First-principles data

In the lab, unstrained RuSi (P213) shows a band gap of 0.26 eV (electrical transport). We ran DFT (r2SCAN) on B20 RuSi (ε_[001] = -1.5%, uniaxial) and found that its theoretical smallest direct gap is 0.410 eV.
Experiment gives unstrained MgO (rocksalt, Fm-3m) a highest zone-centre phonon of 396 cm⁻¹ (single crystal, 300 K, infrared spectroscopic ellipsometry). When MgO (No. 156) (with the lattice vectors of ZnO) is calculated with DFT-PBEsol (remark: without LO-TO splitting), the top optical phonon is 671 cm-1.
We ran DSH on Au2BrI (No. 113) (P = 2 GPa) and found that its theoretical smallest direct gap is 2.750 eV.
When LiTaOsGe (No. 216) is calculated with mBEEF, the volume is 13.8 Å³/atom.
When Hg2Zn4SeTe5 (P3m1) is calculated with DFT-PBEsol, the volume is 29.1 Å³/atom.
We ran PET-MAD-S 1.6 (machine-learned potential) on Cs2GeCl4Br2 (I4/mmm) and found that its shear modulus (Hill average) is 7.02 GPa, its Young's modulus (Hill average) is 17.62 GPa, its elastic constant C11 is 23.56 GPa, its elastic constant C12 is 5.71 GPa, its elastic constant C13 is 8.65 GPa and its elastic constant C33 is 16.04 GPa.
When GaAl4As4Sb (No. 119) is calculated with DFT-PBEsol (remark: doubtful), the mean electronic relative permittivity is 10.97 and the long-wavelength refractive index (mean over directions) is 3.313.
When CuAgZnSiSTe3 (P1) (-1.6% biaxial strain in the (001) plane) is calculated with DFT (r2SCAN), the lowest optical phonon at the zone centre (negative if imaginary) is 43.26 cm⁻¹.